{"compound": "tetragonal rutile SnO₂", "system": "(110) biaxial strain, ε = -2%", "expt.": "unstrained SnO2 (P42/mnm): volume = 11.92 Å³/atom (diffraction)", "method": "mBEEF", "volume [Å3/atom]": 11.8}
{"compound": "Sn₂ZrS₅Se", "space_group": "P3m1", "system": "under biaxial strain of +1.6% in the (0001) plane, other dimensions fixed", "method": "GLLB-SC", "theoretical minimum vertical band gap [eV]": 2.266}
{"compound": "V₂O", "space_group": "P3̄m1", "system": "same cell size and shape as Ti₂O", "method": "DFT (LDA)", "remark": "without LO-TO splitting", "highest phonon wavenumber at q = 0 (without LO–TO splitting) [cm-1]": 409}
{"compound": "IrRu₅CrTi", "space_group": "Amm2", "method": "PBEsol+SOC", "theoretical band gap [eV]": 0.00}
{"compound": "In₂Se₅S", "space_group": "P1", "system": "uniaxial strain ∥ [001]: +1%", "method": "rVV10", "remark": "without LO-TO splitting", "highest phonon wavenumber at q = 0 (without LO–TO splitting) [cm-1]": 266}
{"compound": "HfNbSn", "space_group": "Fmm2", "method": "WC", "density of states N(E) averaged over approximately EF ± 0.4 eV [states/eV per atom]": 0.815}
{"compound": "V4GeSn3", "space_group": "Amm2", "method": "hybrid DFT (HSE06)", "theoretical band gap [eV]": 0.00}
{"compound": "Bi2OS2", "space_group": "P4/nmm", "system": "+2.25% shear strain between [001] and [100]", "expt.": "Bi2OS2 (P4/nmm): optical gap = 0.99 eV (from a Tauc plot that assumes a direct transition, at an unstated temperature, by diffuse reflectance, on a powder)", "method": "HSE12+SOC", "theoretical band gap [eV]": 0.70}
{"compound": "Zn₂Sr₃Ba", "space_group": "P4mm", "system": "uniaxial strain ∥ [001]: +2%", "method": "hybrid DFT (HSE06)", "remark": "without LO-TO splitting", "highest phonon wavenumber at q = 0 (without LO–TO splitting) [cm-1]": 107}
{"compound": "Mn3GaN", "space_group": "P4/mmm", "expt.": "Mn3GaN (cubic, Pm-3m): ordered moment = 2.34 μB (for Mn, 4.2 K)", "method": "optB88-vdW", "remark": "not the ground state", "density of states N(E) averaged over approximately EF ± 0.4 eV [states/eV per atom]": 0.966, "highest spin magnetic moment among all atomic sites [Bohr magnetons]": 1.612}
{"compound": "AlGa₂As₃", "space_group": "I4̄m2", "system": "pressurized to 1.5 GPa", "method": "DFT (r2SCAN)", "volumetric strain [%]": -1.915}
{"compound": "GeTiO₃", "space_group": "R3̄", "method": "vdW-DF-cx", "volume [Å3/atom]": 13.9}